Calculated properties

Cr1 O2 P1 Sr1 (P4/mmm), P = 4 GPa
functional: vdW-DF-cx
average volume per atom: 13.4 Å^3/atom

Hf1 Ni3 Pd1 Sb4 Ti2 (Pm)
functional: HSE03
average volume per atom: 18.4 Å^3/atom

Hg1 Li2 S2 Se2 Sn1 (Fmm2)
functional: DFT (PBEsol)
average volume per atom: 23.9 Å^3/atom

Ca1 Fe1 S6 Sc2 (R-3)
functional: DFT (r2SCAN)
average volume per atom: 20.9 Å^3/atom

Ag2 In1 Sb1 Se4 (F222)
functional: DFT (r2SCAN)
average volume per atom: 23.1 Å^3/atom

Ag1 Cu6 Ni2 Sn3 (Imm2), P = 20 GPa
functional: PET-OMAD-S (machine-learned potential)
average volume per atom: 12.4 Å^3/atom

Pt2 Si3 (P6_3/mmc)
functional: LAK
average volume per atom: 16.1 Å^3/atom

Ag5 F2 O4 P1 (Amm2)
functional: DFT (r2SCAN)
average volume per atom: 13.8 Å^3/atom

Ge3 Si1 (P-4m2)
functional: DFT (LDA)
average volume per atom: 21.6 Å^3/atom

C19H14F6N2 (P-1), P = 1 GPa
functional: rVV10
average volume per atom: 9.3 Å^3/atom
measured: C19H14F6N2 (P-1) at ambient pressure: volume 10.38 Å³/atom (90 K, diffraction)

Ti5C4O (R-3m)
functional: MACE-MPA-0 (machine-learned potential)
average volume per atom: 10.2 Å^3/atom

Ba2 La1 O6 Sb1 (R-3), -1.5% biaxial strain parallel to (0001)
functional: rSCAN
average volume per atom: 15.8 Å^3/atom

cuprous selenide (Pn-3m)
functional: SOGGA11
average volume per atom: 24.8 Å^3/atom
measured: Cu2Se (F-43m): volume 16.60 Å³/atom (diffraction)

La2NiFeSi4 (Amm2)
functional: N12
average volume per atom: 17.1 Å^3/atom

C1 Si3 Sn6 (I-4m2)
functional: PET-MAD-S 1.6 (machine-learned potential)
average volume per atom: 26.0 Å^3/atom

Ba1 Sr1 Zn2 (R3m)
functional: SOGGA
average volume per atom: 34.8 Å^3/atom

Nb2 S8 Sn1 V1 (Pmm2)
functional: r²SCAN+D3(BJ)-ATM
average volume per atom: 20.4 Å^3/atom

Al4 As3 N1 (Amm2), P = 2 GPa
functional: DFT (r2SCAN)
average volume per atom: 18.7 Å^3/atom

TaSn3S2Se6 (P3m1), at 3 GPa
functional: rev-vdW-DF2
average volume per atom: 22.7 Å^3/atom

Hg3 Se3 Te4 Zn4 (R3m)
functional: DFT (r2SCAN)
average volume per atom: 28.9 Å^3/atom

Au1 Cu1 Ni2 S8 (C2/m)
functional: r²SCAN+rVV10
average volume per atom: 17.4 Å^3/atom

niobium ditelluride (P-6m2)
functional: rVV10
average volume per atom: 27.8 Å^3/atom
measured: NbTe2 (C2/m): volume 26.20 Å³/atom (diffraction)

Ga4 V1 (Im-3m)
functional: DFT (PBEsol)
average volume per atom: 18.9 Å^3/atom

Ni5Ge (Cmme), spins alternating (110) planes
functional: DFT (PBEsol)
average volume per atom: 10.7 Å^3/atom